{"compound": "tetragonal HfTi₃O₈ (hafnium titanium oxide)", "space_group": "P4̄m2", "method": "GW (G0W0 from PBE)", "theoretical band gap [eV]": 3.8}
{"compound": "brookite TiO₂", "space_group": "Pbca", "method": "HSE06", "theoretical band gap [eV]": 3.8, "expt.": "band gap = 3.0 eV (brookite)"}
{"compound": "ScNbGe4", "space_group": "F222", "method": "PBE", "average DOS within approximately ±0.2 eV of the Fermi level [states/eV per atom]": 0.346}
{"compound": "rhombohedral Lu₂Se₃ (lutetium selenide)", "space_group": "R3̄c", "system": "in the Lu₂S₃ lattice", "method": "TPSS", "remark": "doubtful: the result may have an error that comes from the set-up or the analysis", "electron effective mass [m₀]": 0.51}
{"compound": "PbSiO3", "space_group": "R32", "system": "on the lattice of PbGeO3", "method": "PBE", "theoretical lowest direct bandgap [eV]": 1.107}
{"compound": "cubic intermetallic YPb₃", "space_group": "Pm3̄m", "method": "PBEsol", "Poisson's ratio from the Hill-averaged bulk and shear moduli": 0.398, "polycrystalline longitudinal sound velocity [km s⁻¹]": 2.623, "vt (polycrystal) [km s⁻¹]": 1.081, "Debye temperature from elastic wave velocities [K]": 120.2}
{"compound": "wurtzite GaN", "space_group": "P63mc", "system": "-0.5% uniaxial strain along [0001]", "method": "PBEsol", "low-frequency dielectric constant": 10, "expt.": "unstrained GaN (P63mc): static permittivity = 8.9 (300 K)"}
{"compound": "monoclinic Ge2 Ni2 Pd1 Pt1 Si2", "space_group": "Pm", "method": "rSCAN", "mean atomic volume [Å^3/atom]": 14}
{"compound": "tetragonal BaCaW₂O₈ (barium calcium tungsten oxide)", "space_group": "I4̄", "method": "PBE", "mean atomic volume [Å^3/atom]": 15}
{"compound": "TaAs", "space_group": "I41md", "system": "-1% biaxial strain in the (001) plane", "method": "PBEsol", "E_strain [meV atom⁻¹]": 3.490, "average in-plane stress (σxx + σyy)/2 (tensile > 0) [GPa]": -3.376}
{"compound": "cubic SrZrO₃", "method": "PBEsol", "bulk modulus K [GPa]": 165, "expt.": "SrZrO3 (Pnma): bulk modulus = 157 GPa (powder, quoted from McKnight et al. and Knight and Bull)"}
{"compound": "tetragonal InNaO (indium sodium oxide)", "space_group": "P4/mmm", "system": "-2.4% biaxial strain parallel to (001)", "method": "PBE+rVV10L", "average DOS within approximately ±0.2 eV of the Fermi level [states/eV per atom]": 0.217, "⟨vF⟩ [10⁵ m/s]": 5.714, "E_strain [meV atom⁻¹]": 6.694, "average in-plane stress (σxx + σyy)/2 (tensile > 0) [GPa]": -2.587}